Calculated properties

Formula & Symmetry & Functional & Mean atomic volume [A^3/atom] & measured \\
\hline
Y$_{2}$MgBaO$_{5}$ & Immm, no. 71 & r2SCAN & 13.7 & - \\
Cd6TeS4Se & Cm & Stillinger-Weber (force field) & 26.7 & - \\
AgIn$_{7}$ & P$\bar{6}$m2, no. 187 & HSE03 & 25.7 & - \\
TiLu$_{2}$MgO$_{6}$ & R$\bar{3}$, no. 148 & HSE06 & 11.4 & - \\
MgZnCd2O4 & Pmmm & SevenNet-0 (machine-learned potential) & 12.1 & - \\
Bi$_{3}$SbSe$_{4}$Cl$_{4}$ & Cm, no. 8 & r²SCAN+D3(BJ) & 29.9 & - \\
Sn$_{2}$Pt$_{2}$PdNi & Pm, no. 6 & PET-OMat-S (machine-learned potential) & 17.1 & - \\
PdBa$_{2}$Te & Imma, no. 74 & PET-OMAD-S+D3(BJ) (machine-learned potential) & 35.8 & - \\
LiLuTe2 & P-3m1 & r2SCAN & 27.7 & - \\
ZrYAs & I4/mmm, no. 139 & r²SCAN+D3(BJ) & 21.7 & - \\
AlCo$_{3}$Mn$_{2}$ & Cmmm, no. 65 & PET-OMat-S (machine-learned potential) & 11.5 & - \\
PbHf$_{2}$C & P6$_{3}$/mmc, no. 194 & MACE-MPA-0 (machine-learned potential) & 17.9 & - \\
MnTiBa$_{2}$Se$_{6}$ & P$\bar{3}$m1, no. 164 & PET-OMat-S (machine-learned potential) & 25.8 & - \\
SnMg$_{3}$STe$_{3}$ & Cm, no. 8 & HSE06 & 25.6 & - \\
Zr$_{3}$HfN & Pm$\bar{3}$m, no. 221 & PBEsol & 18.2 & - \\
AuCu2Sn3 & R-3 & r2SCAN & 20.0 & - \\
LaHfNbN3 & P21/m & PBEsol & 13.0 & - \\
CoLaN$_{3}$ & P$\bar{1}$, no. 2 & SevenNet-0 (machine-learned potential) & 15.5 & - \\
HfTiNi2Si2 & Amm2 & PBEsol & 14.2 & - \\
Cu$_{3}$Ni$_{2}$Pt & Cm, no. 8 & EAM (force field) & 11.6 & - \\
Au$_{4}$PtNiCd$_{6}$ & I4/mmm, no. 139 & PBEsol & 17.4 & - \\
HgB2C8N8 & P-3m1 & LDA & 15.6 & - \\
Cu$_{5}$Ni$_{3}$ & Fmmm, no. 69 & PBEsol & 10.9 & - \\
Mg3HfTiMnN6 & C2 & r2SCAN & 10.0 & - \\
LaCaPTe & R3m, no. 160 & HSE06 & 29.9 & - \\
Al$_{2}$AuPtCa & Fmm2, no. 42 & PET-MAD-S 1.6 (machine-learned potential) & 19.6 & - \\
CdBa$_{2}$P$_{2}$ & Ibam, no. 72 & HSE06 & 30.6 & - \\
AuAgCs$_{2}$Cl$_{6}$ & I4/mmm, no. 139 & r2SCAN & 29.7 & volume = 29.98 Å³/atom (diffraction) \\
ordered ZnS0.25Se0.25Te0.5 & P-4m2 & PBEsol & 24.2 & - \\
BaMgF4 & Cmcm & HSE06 & 14.6 & BaMgF4 (Cmc21): volume = 14.53 Å³/atom (250 K, diffraction) \\
Pt$_{4}$Mo$_{5}$ & I4/mmm, no. 139 & PBEsol & 15.0 & - \\
Ni3RuCo4Si3Ge & Pm & PET-OMat-S (machine-learned potential) & 11.3 & - \\